orthorhombic Ru2CoAl3 [Cmmm, #65] | LDA (remark: doubtful: it includes the strain energy of another functional's geometry) | formation energy: -0.65 eV/atom
monoclinic Sr2TeSeV4O16 [C2/m, #12], +1% uniaxial strain parallel to [100] | PBEsol | volume: 15.2 Å³/atom
orthorhombic W2IrRh3Al2 [Cmcm, #63] | PET-OMAD-S (machine-learned potential) | transverse speed of sound in a polycrystal: 3.129 km/s | elastic Debye temperature: 431.6 K
orthorhombic Ru3Pt [Imm2, #44], keeping the Ru3Ni lattice | r²SCAN | mean distance to the nearest neighbour: 2.579 Å | mean distance from the Pt site to its 12 nearest neighbours: 2.633 Å
monoclinic Ti3TaNb2GeSi2 [Cm, #8] | PET-OMAD-S (machine-learned potential) | shear modulus (Hill average): 77.43 GPa | Young's modulus (Hill average): 200.6 GPa | highest zone-centre vibration of the computed cell: 410.9 cm⁻¹ | energy relative to the Amm2 order: 0.162 meV/atom | Poisson's ratio (Hill average): 0.295 | longitudinal speed of sound in a polycrystal: 5.963 km/s
trigonal BaAl2Zr2O8 [P-3, #147] | rigid-ion Morse (force field) | volume: 17.9 Å³/atom
CdRhCl6 [R-3] | SevenNet-0 (machine-learned potential) | shear modulus (Hill average): 8.44 GPa | Young's modulus (Hill average): 22.53 GPa | elastic constant C11: 34.24 GPa | elastic constant C12: 15.25 GPa | elastic constant C13: 16.84 GPa | elastic constant C33: 38.92 GPa
Pb3Cd2S5 [I4/mmm], -0.75% biaxial strain in the (100) plane | HSE06 | theoretical band gap: 1.08 eV
rhombohedral CH6BF4N3 [R3m, #160] | rVV10 | lowest optical phonon at the zone centre (negative if imaginary): 70.65 cm⁻¹
MgIn2Se2Te2 [C2], -2.4% biaxial strain in the (001) plane | LDA | hole mass (harmonic mean over directions): 0.215 m_e
HgMg5Se4Te2 [P3m1] | WC | volume: 29.1 Å³/atom
Cu2Sb-type MnAlGe [P4/nmm], -1.5% biaxial strain in the (001) plane | r²SCAN | density of states within about 0.2 eV of the Fermi level: 0.310 states/eV per atom | spin polarisation near the Fermi level: 31.74 % | largest spin moment on one atom: 2.261 μB [observed: unstrained MnAlGe (P4/nmm): ordered moment 1.4 μB (powder, for Mn, neutron diffraction)]
orthorhombic WRuIr2O8 [Cmm2, #35], [100] axis strained by +3%, remaining dimensions unchanged | LDA | density of states within about 0.4 eV of the Fermi level: 0.533 states/eV per atom
tetragonal V3Se [I-42m, #121], +4.5% uniaxial strain parallel to [001] | SCAN+rVV10 | density of states within about 0.4 eV of the Fermi level: 0.821 states/eV per atom
rhombohedral Ta3Nb4Ir6 [R-3m, #166] | PET-OMat-S (machine-learned potential) | bulk modulus: 248 GPa
MoRuCu [I4mm] | MACE-MPA-0 (machine-learned potential) | lowest optical phonon at the zone centre (negative if imaginary): 129.1 cm⁻¹